Calculated properties

HSEsol predicts that LuAl3La2O9 [P3m1] has a theoretical smallest direct gap of 4.483 eV.

HSE06 predicts that Cd2SnSe3S [Cm] has a theoretical smallest direct gap of 2.160 eV and a hole mass (harmonic mean over directions) of 0.511 m_e.

PBEsol gives SnLiNaF6 [P312] a theoretical smallest direct gap of 5.150 eV.

Measurements on Al0.5In0.5N (alloy, wurtzite, P63mc) find an optical gap of 2.56 eV (film, sputtered on sapphire, degenerate n-type 10^20-10^21 cm-3, Burstein-Moss shifted). HSE06 gives AlInN2 [P-3m1] a theoretical smallest direct gap of 2.593 eV and a hole mass (harmonic mean over directions) of 0.914 m_e.

GW (G0W0 from HSE06) gives TiGeO4 [I-4] (on the lattice of SiGeO4) a theoretical smallest direct gap of 7.987 eV and a median energy of the optical transitions of 11.71 eV.

HSE06@PBE predicts that ZrHf3O8 [P-4m2] (-3% biaxial strain in the (110) plane, other dimensions held) has a theoretical smallest direct gap of 6.308 eV.

HSE06 predicts that low-temperature monoclinic barium bismuth oxide [P21/c] (+3% biaxial strain in the (001) plane, other dimensions held) has a theoretical smallest direct gap of 1.634 eV.

HSE06+D3(BJ) gives Sc2CI2 [P-3m1] a theoretical smallest direct gap of 1.936 eV.

HSE06+D3 predicts that Ga2SeS [Cm] (-3% uniaxial strain along [100]) has a theoretical smallest direct gap of 2.611 eV, an energy relative to the unstrained cell of 4.965 meV/atom and a uniaxial stress, positive in tension of -2.096 GPa.

B3LYP gives ScNaO2 [R-3m] a theoretical smallest direct gap of 3.709 eV.

HSE06+D3 gives CO2 [R-3m] a theoretical smallest direct gap of 9.072 eV and a median energy of the optical transitions of 11.52 eV.

TASK predicts that CuLu5Se6S2 [R3m] has a theoretical smallest direct gap of 1.774 eV.

HSE06 gives LiAgBa2Te2F2 [P-4m2] a theoretical smallest direct gap of 2.929 eV and a median energy of the optical transitions of 5.826 eV.

HSE06 gives Sr4GeSeBr2 [P2/m] (on the lattice of Sr4GeSeI2) a theoretical smallest direct gap of 0.404 eV and a median energy of the optical transitions of 3.460 eV.

HSE12s predicts that lead zinc tungstate [Fm-3m] has a theoretical smallest direct gap of 4.037 eV.

PBEsol gives Zn2HgCdS4 [I-42m] (+1% uniaxial strain along [001]) a theoretical smallest direct gap of 0.914 eV.

vdW-DF-cx predicts that ScYC3N6 [Cm] has a theoretical smallest direct gap of 2.199 eV.

RS-DDH predicts that C9H9ClO3 [P21] has a theoretical smallest direct gap of 6.070 eV.

HSE06+D3(BJ) gives C10H8N2 [P21/c] a theoretical smallest direct gap of 4.083 eV.

revM06 predicts that SnBa3O4 [Pmm2] has a theoretical smallest direct gap of 3.338 eV.

PBEsol predicts that TiSi3O8 [Cmmm] has a theoretical smallest direct gap of 1.707 eV.

HSE06 predicts that In4Rb4As3P [P1] (on the lattice of K4In4As3P) has a theoretical smallest direct gap of 1.454 eV and a hole mass (harmonic mean over directions) of 0.976 m_e.

HSE06 predicts that MoSr3O6 [C2/m] (at 10 GPa) has a theoretical smallest direct gap of 4.040 eV and a median energy of the optical transitions of 9.765 eV.

HSE06 predicts that Zn3SeTe2 [I-4m2] has a theoretical smallest direct gap of 2.083 eV.

In experiments on unstrained CrSi2 (P6222), the smallest direct gap is 0.67 eV (optical absorption). HSE06 gives hexagonal chromium disilicide (+1% uniaxial strain along [0001], other dimensions held) a theoretical smallest direct gap of 1.484 eV.

CAM-B3LYP predicts that Hg3SSe2 [P3m1] (-2% uniaxial strain along [0001]) has a theoretical smallest direct gap of 2.284 eV.

HSE06+D3(BJ) gives PtTi3S8 [P-3m1] a theoretical smallest direct gap of 1.204 eV.

HSE06 gives indium pyrosilicate [Fd-3m] a theoretical smallest direct gap of 4.293 eV.

In experiments on InSe (P63/mmc), the band gap is 1.34 eV (single crystal, 17 K, optical absorption edge). evGW@r2SCAN predicts that β-InSe [P63/mmc] has a theoretical smallest direct gap of 1.534 eV.

CAM-B3LYP predicts that cadmium hexafluorozirconate [P-31c] (-1% biaxial strain in the (0001) plane) has a theoretical smallest direct gap of 11.35 eV.

r2SCAN+rVV10 gives InB3P3As [Cm] (remark: doubtful: the gap is so narrow that the bands may be crossed or inverted) a theoretical smallest direct gap of 0.396 eV.

PBE0 predicts that SnBa2I6 [R-3m] (on the lattice of Sr2SnI6) has a theoretical smallest direct gap of 3.391 eV.